DFT results

- CaNiSi2 (space group No. 194), +2% uniaxial strain along [0001]: HSE volume per atom 17.6 Å³ per atom
- ScTi5N6 (space group No. 12), at 2 GPa: GFN1-xTB (tight binding) volume per atom 9.2 Å³ per atom
- Ge9Si2C (space group No. 156): GFN1-xTB (tight binding) volume per atom 22.0 Å³ per atom
- C13H6Cl2N3O2 (space group P21/c), -4.5% biaxial strain in the (001) plane: HSE06+D3 volume per atom 11.5 Å³ per atom; vs observed: unstrained C13H6Cl2N3O2 (P21/c): volume = 12.42 Å³/atom (293 K, diffraction)
- UPt4Cu (space group No. 216): MS1 volume per atom 16.5 Å³ per atom
- Y3Te2Se2 (space group No. 12): mBEEF volume per atom 30.2 Å³ per atom
- NaInSnTe4 (space group I-4): GGA-PBEsol volume per atom 36.5 Å³ per atom
- SrAuGe2 (space group No. 63), +2% biaxial strain in the (001) plane: GGA-PBEsol volume per atom 22.8 Å³ per atom
- ScAg3As2O8 (space group No. 12): HSE volume per atom 13.6 Å³ per atom
- Np (space group P4/nmm), +3% biaxial strain in the (001) plane: CHGNet 0.3.0 (machine-learned potential) (remark: doubtful: it relaxed to a cell whose proportions differ from the given one's by over 8%) volume per atom 18.6 Å³ per atom; vs observed: unstrained Np (Pnma): volume = 19.22 Å³/atom (diffraction)
- HfTi2Ga4 (space group Immm), at 4 GPa: r²SCAN volume per atom 15.9 Å³ per atom
- FeGaAl (space group No. 107): GGA-PBEsol volume per atom 12.7 Å³ per atom
- TaNbPd4 (space group No. 65), -1% biaxial strain in the (001) plane: HSEsol volume per atom 15.2 Å³ per atom
- MgZrCoIn (space group No. 216): optB86b-vdW volume per atom 16.9 Å³ per atom
- MgSnH6 (space group No. 149): WC volume per atom 10.1 Å³ per atom
- NbAg4 (space group No. 166): PET-OMat-S (machine-learned potential) volume per atom 17.9 Å³ per atom
- Hf6CN5 (space group No. 12), -2.4% uniaxial strain along [010]: MACE-MPA-0 (machine-learned potential) volume per atom 11.6 Å³ per atom
- NiAs-type VS: HSE volume per atom 12.9 Å³ per atom; vs observed: volume = 14.21 Å³/atom (diffraction)
- CO2-III, +2.4% uniaxial strain along [100]: r²SCAN+D3(BJ) volume per atom 13.8 Å³ per atom; vs observed: unstrained CO2 (Pa-3): volume = 14.82 Å³/atom (150 K, diffraction)
- BaCaCdSb2 (space group No. 36), +3% uniaxial strain along [100]: r²SCAN volume per atom 33.9 Å³ per atom
- Ni5Pd (space group No. 123): BLYP volume per atom 12.3 Å³ per atom
- NbZn2Tl (space group No. 123): MS-B86bl volume per atom 17.2 Å³ per atom
- ErSnO (space group No. 129): r²SCAN volume per atom 19.9 Å³ per atom
- Rh2NiCuAl4 (space group No. 38), at 5 GPa: HSE volume per atom 12.5 Å³ per atom
- O1-NiO2, +0.8% uniaxial strain along [1-100]: HSE06+D3 volume per atom 10.1 Å³ per atom
- RbTe (space group No. 55), +0.8% uniaxial strain along [100]: MACE-MPA-0 (machine-learned potential) volume per atom 43.2 Å³ per atom
- B3N2As (space group No. 42): GFN1-xTB (tight binding) volume per atom 11.7 Å³ per atom
- ZrNb3CrN5 (space group No. 160): r²SCAN volume per atom 10.7 Å³ per atom
- W4Te3Se5 (space group Cm): PET-MAD-S 1.6+D3(BJ) (machine-learned potential) volume per atom 22.6 Å³ per atom
- Ba2SrIn2As4 (space group No. 12): HSE volume per atom 30.3 Å³ per atom
- CuMoO4-III, -1% biaxial strain in the (001) plane: GGA-PBEsol (remark: doubtful) volume per atom 10.8 Å³ per atom; vs observed: unstrained CuMoO4 (P-1): volume = 11.13 Å³/atom (diffraction)
- LaVNO (space group No. 123): PET-OMat-S (machine-learned potential) volume per atom 15.3 Å³ per atom